Calculated properties

Formula; Symmetry; Functional; Atomic volume [Å³/atom]; observed
triclinic C₁₈H₉F₄N₃O₄; P1̄, No. 2; r2SCAN+rVV10; 10.6; -
tetragonal Na₂LaCeF₈; I4̄m2, No. 119; r2SCAN+U; 14.9; -
orthorhombic TlFeI₃; Pnma, No. 62; r2SCAN+U+rVV10; 33.7; volume = 33.77 Å³/atom (diffraction)
Rb4N2Br3; C2/c; r2SCAN+rVV10; 34.6; -
rhombohedral NaSr₂InI₆; R3, No. 146; r2SCAN+rVV10; 43.8; -
triclinic C₁₅H₁₉NO; P1̄, No. 2; r2SCAN+rVV10; 8.4; -
orthorhombic Ba₂Au₆AlSi; Immm, No. 71; DFT (r2SCAN); 24.5; -
CuInHfSe3; P21/m; DFT (r2SCAN); 24.3; -
cubic Cs₂KCdF₆; Fm3̄m, No. 225; DFT (r2SCAN); 20.1; -
trigonal CsCaPuBr₆; P3̄1c, No. 163; r2SCAN+U; 43.5; -
tetragonal Zr₂Pd₉Ge; P4/mmm, No. 123; DFT (r2SCAN); 15.6; -
Sc2Pt9Sb; P4/mmm; DFT (r2SCAN); 16.0; -
La2Au3; R-3m; DFT (r2SCAN); 26.8; -
tavorite lithium manganese hydroxyphosphate; -; r2SCAN+U; 9.6; -
monoclinic LiBa₃RhO₆; C2/c, No. 15; DFT (r2SCAN); 15.4; -
monoclinic Ba₅Ga₂Sn₅; C2/m, No. 12; DFT (r2SCAN); 36.2; -